## chalcopyrite CuInTe₂
DFT (PBEsol) results
volume: 29.6 Å³ per atom
observed: volume = 29.33 Å³/atom (diffraction)

## S2 Se2 Sn1 Ti1, sheet
rSCAN results
remark: doubtful
work function: 5.85 eV

## O6 Pb2 Sc1 Ta1 (P4/mmm, #123)
GLLB-SC results
remark: doubtful
hole mass (harmonic mean over directions): 0.645 m_e

## MgPbO2I2 (Pmm2)
DFT (LDA) results
volume: 22.8 Å³ per atom